We ran rVV10 on rhombohedral TcF6 (space group R-3, no. 148) (P = 4 GPa) and found that its density of states within about 0.2 eV of the Fermi level is 1.547 states/eV per atom.
We ran DFT-PBEsol on CrFe2Ru (space group P4mm) (remark: not the ground state) and found that its density of states within about 0.2 eV of the Fermi level is 1.151 states/eV per atom, its mean Fermi velocity is 2.265 10⁵ m/s, its spin polarisation near the Fermi level is -1.70 %, its largest spin moment on one atom is 2.557 μB and its energy relative to the I4/mmm structure is 43.14 meV/atom.
We ran DFT-r2SCAN on cubic ZrAl6 (space group Fm-3m, no. 225) (remark: doubtful) and found that its density of states within about 0.2 eV of the Fermi level is 0.452 states/eV per atom.
When trigonal Mg3Pd4Ga2 (space group P-3m1, no. 164) ((0001) biaxial strain, ε∥ = +2.4%, ε⊥ = 0) is calculated with DFT-r2SCAN (remark: doubtful), the density of states within about 0.2 eV of the Fermi level is 0.349 states/eV per atom and the energy relative to the unstrained cell is 14.77 meV/atom.
We ran DFT-r2SCAN on orthorhombic Mn2Co3NiAu2N (space group Fmm2, no. 42) ((001) in-plane biaxial strain of -1.5%) and found that its density of states within about 0.2 eV of the Fermi level is 0.548 states/eV per atom, its spin polarisation near the Fermi level is -24.75 %, its largest spin moment on one atom is 3.320 μB, its energy relative to the unstrained cell is 4.025 meV/atom and its mean in-plane stress, positive in tension is -3.867 GPa.
We ran rev-vdW-DF2 on monoclinic KOsOCl4 (space group C2/m, no. 12) (uniaxial ε_[010] = +1.6%, ε⊥ = 0) and found that its density of states within about 0.2 eV of the Fermi level is 0.657 states/eV per atom, its spin polarisation near the Fermi level is -50.80 %, its largest spin moment on one atom is 0.567 μB, its energy relative to the unstrained cell is 3.658 meV/atom and its uniaxial stress, positive in tension is 3.519 GPa.
When rhombohedral Ti4C3Sn (space group R-3m, no. 166) is calculated with DFT-r2SCAN, the density of states within about 0.2 eV of the Fermi level is 0.393 states/eV per atom.
We ran TM on monoclinic Sr2WAgO6 (space group C2/m, no. 12) (uniaxial strain ε = +3.6% along [001]) and found that its density of states within about 0.2 eV of the Fermi level is 0.315 states/eV per atom.
When VPd3 (space group Pm-3m) (+1.5% uniaxial strain along [001]) is calculated with BEEF-vdW, the density of states within about 0.2 eV of the Fermi level is 1.294 states/eV per atom, the spin polarisation near the Fermi level is 83.89 %, the largest spin moment on one atom is 1.527 μB, the energy relative to the unstrained cell is 1.450 meV/atom and the uniaxial stress, positive in tension is 2.022 GPa.
When rhombohedral ordered YP0.8Sb0.2 (space group R-3m, no. 166) is calculated with MGGAC, the density of states within about 0.2 eV of the Fermi level is 0.125 states/eV per atom.
When tetragonal UIrGa5 (space group P4/mmm, no. 123) (uniaxial strain ε = +1.5% along [100]) is calculated with TM, the density of states within about 0.2 eV of the Fermi level is 0.510 states/eV per atom.
We ran HSEsol on orthorhombic SiAs (space group Pnnm, no. 58) (P = 8 GPa) and found that its density of states within about 0.2 eV of the Fermi level is 0.118 states/eV per atom.
When hexagonal Ca3PdGa3Ge2 (space group P-62m, no. 189) is calculated with WC, the density of states within about 0.2 eV of the Fermi level is 0.321 states/eV per atom.
We ran DFT-r2SCAN on hexagonal La6FeBi2 (space group P-62m, no. 189) (at the lattice parameters of Y6FeBi2) and found that its density of states within about 0.2 eV of the Fermi level is 1.466 states/eV per atom.
We ran optPBE-vdW on La2IrRu2Ni (space group C2/m) and found that its density of states within about 0.2 eV of the Fermi level is 0.868 states/eV per atom.
When rhombohedral Nb5CN4 (space group R-3m, no. 166) is calculated with DFT-PBEsol (remark: doubtful), the density of states within about 0.2 eV of the Fermi level is 0.480 states/eV per atom.
We ran DFT-PBEsol on tetragonal Zr3Ru2Pt (space group P4/mmm, no. 123) (remark: doubtful) and found that its density of states within about 0.2 eV of the Fermi level is 0.641 states/eV per atom.
When SbSe2 (space group R-3m) is calculated with DFT (LDA), the density of states within about 0.2 eV of the Fermi level is 0.629 states/eV per atom.
When monoclinic VSnSe3Te (space group Cm, no. 8) is calculated with r²SCAN+D3(BJ) (remark: doubtful), the density of states within about 0.2 eV of the Fermi level is 0.474 states/eV per atom.
We ran AM05+SOC on tetragonal Ti5Mo4Al (space group P4/mmm, no. 123) and found that its density of states within about 0.2 eV of the Fermi level is 1.375 states/eV per atom.
When tetragonal Mn4VFeSn2N2 (space group I4/mmm, no. 139) (at the lattice parameters of Mn4VFeGe2N2) is calculated with TASK (remark: doubtful), the density of states within about 0.2 eV of the Fermi level is 0.614 states/eV per atom, the spin polarisation near the Fermi level is -57.00 % and the largest spin moment on one atom is 2.957 μB.
We ran DFT-HSE06 on rhombohedral IrPtGe2Si2 (space group R-3m, no. 166) and found that its density of states within about 0.2 eV of the Fermi level is 0.164 states/eV per atom.
When tetragonal Ta4Rh (space group I4/m, no. 87) is calculated with BEEF-vdW, the density of states within about 0.2 eV of the Fermi level is 0.724 states/eV per atom.
We ran DFT-r2SCAN on Ag2BiTlSe4 (space group C2/m) and found that its density of states within about 0.2 eV of the Fermi level is 0.344 states/eV per atom.
We ran DFT-HSE06 on hexagonal Y2GeC (space group P63/mmc, no. 194) and found that its density of states within about 0.2 eV of the Fermi level is 0.164 states/eV per atom, its shear modulus (Hill average) is 61.19 GPa, its Young's modulus (Hill average) is 149.3 GPa, its elastic constant C11 is 168.2 GPa, its elastic constant C12 is 55.75 GPa and its elastic constant C13 is 38.49 GPa.
When Co2Ga2Sn (space group P-3m1) is calculated with DFT-HSE06, the density of states within about 0.2 eV of the Fermi level is 0.453 states/eV per atom, the shear modulus (Hill average) is 63.58 GPa, the Young's modulus (Hill average) is 166.9 GPa, the elastic constant C11 is 238.4 GPa, the elastic constant C12 is 106.4 GPa and the elastic constant C13 is 87.09 GPa.
When Ba2IrO4 (space group I4/mmm) (+2% biaxial strain in the (001) plane, other dimensions held) is calculated with DFT-PBEsol, the density of states within about 0.2 eV of the Fermi level is 0.581 states/eV per atom, the energy relative to the unstrained cell is 11.60 meV/atom and the mean in-plane stress, positive in tension is 5.983 GPa.
We ran DFT-r2SCAN on tetragonal NbCrN (space group P4/nmm, no. 129) (uniaxial ε_[110] = +1%, ε⊥ = 0) and found that its density of states within about 0.2 eV of the Fermi level is 0.372 states/eV per atom, its energy relative to the unstrained cell is 2.250 meV/atom and its uniaxial stress, positive in tension is 6.614 GPa.
When tetragonal LaCuZnGe2 (space group I-4m2, no. 119) (at the lattice parameters of SrCuZnGe2) is calculated with optB88-vdW, the density of states within about 0.2 eV of the Fermi level is 0.480 states/eV per atom.
We ran AM05 on tetragonal ZrNb2Mn (space group P4/mmm, no. 123) and found that its density of states within about 0.2 eV of the Fermi level is 0.981 states/eV per atom and its mean Fermi velocity is 3.385 10⁵ m/s.
Experimentally, NpSb (Fm-3m) has an ordered moment of 2.5 μB (polycrystal, for Np). When NpSb (space group Fm-3m) is calculated with optB88-vdW, the density of states within about 0.2 eV of the Fermi level is 3.250 states/eV per atom, the mean Fermi velocity is 0.569 10⁵ m/s, the spin polarisation near the Fermi level is 96.64 % and the largest spin moment on one atom is 3.822 μB.
We ran DFT-PBEsol on tetragonal CrPd3 (space group I4/mmm, no. 139) ((001) biaxial strain, ε∥ = -2.4%, ε⊥ = 0) and found that its density of states within about 0.2 eV of the Fermi level is 1.171 states/eV per atom, its spin polarisation near the Fermi level is 58.33 %, its largest spin moment on one atom is 2.466 μB, its magnetocrystalline anisotropy (positive for an easy axis) is -0.023 meV/atom, its magnetocrystalline anisotropy per volume (positive for an easy axis) is -0.269 MJ/m³ and its orbital moment of the most magnetic element is 0.025 μB.